DFT results

orthorhombic Ba4AsBr5 in Immm, (100)-oriented surface, 7.3 Å slab by r²SCAN+rVV10 => surface energy 0.58 J/m^2
InAl5P3Sb3 in P3m1, Zn substituting for In, 1 in 4 by HSE06 => theoretical maximum bandgap in the neighbourhood of the Fermi energy 0.237 eV, theoretical HOMO-LUMO gap 0.000 eV
tetragonal AgF2 in I4/mcm by LDA (remark: doubtful: the gap is so narrow that the bands may be crossed or inverted) => theoretical Eg 0.05 eV; vs experiment: AgF2 (alpha-AgF2, Pbca): band gap 2.2 eV (ceramic, spectroscopic ellipsometry)
InGa4P4As in R3m, (11-20) surface, 3.9 Å film by HSE06 => nearest-neighbor distance averaged over all atoms 2.326 Å, z_max − z_min of the slab's atomic positions 2.680 Å, shortest interatomic distance d_min 2.286 Å
orthorhombic Ag3Ni2Co3 in Cmmm by PBEsol (remark: doubtful: the cell and its end members may not have kept one structure) => enthalpy of mixing ΔH_mix from the Cmmm end members Ni5Ag3 and Co5Ag3 17.39 meV atom⁻¹
rhombohedral GaZnNi2Sc4 in R-3m by r²SCAN => unit-cell parameter a 4.587 Å, lattice constant c 22.50 Å, volumetric mass density 5.253 g/cc, nearest-neighbor distance averaged over all atoms 2.801 Å, shortest interatomic distance d_min 2.795 Å
Pd2Bi in P-62m, (10-10) surface, 6.7 Å film by r²SCAN+SOC (remark: doubtful: the k-mesh, or the interpolation on it, may be too coarse) => electron work function 4.37 eV
monoclinic Zn3Hg3SeTe5 in Pm, point defect Sb_Hg (site 2 of 3), 1 of 6 replaced by HSE06 (remark: doubtful: it includes the strain energy of another functional's geometry) => substitution energy E_sub 2.32 eV
trigonal Cu2IrMg3 in P-3m1, point defect v_Ir^0, periodic cell with 48 atoms by r²SCAN => D(E) averaged from about 0.4 eV below to about 0.4 eV above EF 0.309 states/eV per atom
tetragonal Mo2W4VTa in P-4m2 by PBEsol => D(E) averaged from about 0.4 eV below to about 0.4 eV above EF 0.453 states/eV per atom
WTe2, point defect S_Te in a sheet, 1 of 24 replaced by r²SCAN (remark: doubtful) => IP 4.91 eV
tetragonal Zn3AuIr2 in P4/mmm, (110)-oriented surface, 8.7 Å slab by HSE06 => D(E) averaged from about 0.2 eV below to about 0.2 eV above EF 0.294 states/eV per atom
triclinic GaAl3Ag4Se8 in P1 by r²SCAN => atomic volume 24.8 A^3/atom
La3MnGaS7 in P63 by HSE06 (remark: not the ground state) => theoretical maximum bandgap in the neighbourhood of the Fermi energy 2.717 eV, theoretical HOMO-LUMO gap 2.717 eV, max. atomic spin moment ms 4.501 Bohr magnetons
orthorhombic SnZnSc in Pnma, (010)-oriented surface, 8.6 Å slab by PET-MAD-S 1.6 (machine-learned potential) => surface energy 1.17 J/m^2
monoclinic NiHf2Si2 in C2/m, (010)-oriented surface, 7.7 Å slab by r²SCAN+rVV10 => electron work function 4.40 eV
In3Ga3As5Sb in Pmm2, Pb substituting for In (next to 4 As), 1 in 6 by r²SCAN (remark: doubtful) => substitution energy E_sub 1.32 eV
tetragonal Ti4CSb2 in I4/mmm, (001)-oriented surface, 14.0 Å slab by r²SCAN+SOC => surface energy 0.71 J/m^2
PdLa2Ca, (100)-oriented film, film thickness ~11 Å, plane indexed on the ordered lattice, Sr replacing the outermost Ca atoms by HSE06 => theoretical Eg 0.00 eV
CoPdNi5 in I4mm by PBEsol => unit-cell parameter a 2.518 Å, lattice constant c 24.43 Å
hexagonal In3Ti5 in P63/mcm, point defect Pb_In, 1 of 12 replaced by HSE06 => D(E) averaged from about 0.4 eV below to about 0.4 eV above EF 0.699 states/eV per atom
orthorhombic SnInAu2 in Pmmn, (100)-oriented surface, 4.2 Å slab by r²SCAN (remark: doubtful) => electron work function 4.23 eV
Pd4Au5 in I4/mmm, (100) surface, 17.0 Å film by r²SCAN => nearest-neighbor distance averaged over all atoms 2.792 Å, z_max − z_min of the slab's atomic positions 15.63 Å, shortest interatomic distance d_min 2.752 Å
monoclinic Ga9Ag2Mg3 in C2/m by MACE-MPA-0 (machine-learned potential) => isotropic shear modulus μ (Hill approximation) 9.27 GPa, E_VRH 26.20 GPa, VRH Poisson's ratio 0.414, vL (polycrystal) 3.302 km s⁻¹, aggregate shear-wave velocity VS 1.266 km s⁻¹, Debye temperature ΘD from the average sound velocity 160.8 K